DFT results

- Sc3Mg4Ni2 (I4/mmm, No. 139): DFT-PBE volume 19.9 Å³ per atom
- ScAlB2 (R3m, No. 160): DFT-r2SCAN formation energy -0.42 eV per atom
- NiCr3O6 (R3, No. 146): r2SCAN+rVV10 computed least direct gap 0.22 eV
- Zr3Ta2Os2Ir3 (Immm, No. 71): DFT-PBE magnetic moment 0.00 μB per atom
- K3Fe2Cl9 (C2, No. 5): r2SCAN+U+rVV10 volume 24.4 Å³ per atom
- Na2UTcO6 (P21/c, No. 14): DFT-r2SCAN largest atomic moment 1.60 μB, magnetisation 0.00 T, lead of parallel spins over the best other order -31 meV per magnetic atom
- sodium zinc orthosilicate (Pc, No. 7), ion: Na, by: vacancy, directions: 1: a learned potential (on structures that it relaxed and DFT didn't) migration barrier for Na by vacancies, by a learned potential 0.34 eV
- Gd2CI2 (P-3m1, No. 164): r2SCAN+rVV10 (remark: the magnetic order is undecided) magnetic moment 0.00 μB per atom
- CuGeTeO6 (C2, No. 5): DFT-r2SCAN largest atomic moment 0.73 μB, magnetisation 0.00 T
- Ni2ZrSb (P63/mmc, No. 194): DFT-r2SCAN density 8.68 g/cm³, energy above competing phases 29 meV/atom, cohesive energy 4.97 eV/atom, states at Fermi level 0.71 per eV per atom
- chalcopyrite copper aluminum sulfide: r2SCANh volume 18.4 Å³ per atom; vs observed: volume = 18.57 Å³/atom (diffraction)
- CsAgCrF6 (Imma): r2SCAN+rVV10 magnetic moment 0.22 μB per atom
- Be2NH (R-3m, No. 166): DFT-r2SCAN formation energy -0.76 eV per atom
- CrTiN2 (Pmm2, No. 25): DFT-PBE shear modulus 231 GPa, Young's modulus 554 GPa
- BaRh2Si2 (I4/mmm, No. 139): DFT-PBE magnetic moment 0.00 μB per atom
- TiGeBr6 (P31m, No. 157): HSE06+D3 volume 31.0 Å³ per atom
- hexagonal niobium diboride, nonmagnetic calculation: DFT-r2SCAN shear modulus 210 GPa, Young's modulus 510 GPa; vs observed: NbB2 (P6/mmm): Young's modulus = 630 GPa
- LiCuSc2S4 (P2/m, No. 10): DFT-r2SCAN formation energy -1.69 eV per atom
- cubic double perovskite Sr2CrOsO6: DFT-r2SCAN volume 11.9 Å³ per atom
- AgNO3 (Ama2): DFT-r2SCAN magnetic moment 0.00 μB per atom
- Pa2O (I41/amd, No. 141): DFT-r2SCAN density 14.35 g/cm³, energy above competing phases 214 meV/atom, cohesive energy 6.90 eV/atom, states at Fermi level 1.36 per eV per atom
- Cu2BeSiSe4 (I-4, No. 82): DFT-r2SCAN formation energy -0.51 eV per atom
- Ra2MgCl6 (P21/c, No. 14): r2SCAN+rVV10 magnetic moment 0.00 μB per atom
- EuBiO2I (Cmcm): DFT-PBE density 7.44 g/cm³, energy above competing phases 30 meV/atom, cohesive energy 4.21 eV/atom, states at Fermi level 0.45 per eV per atom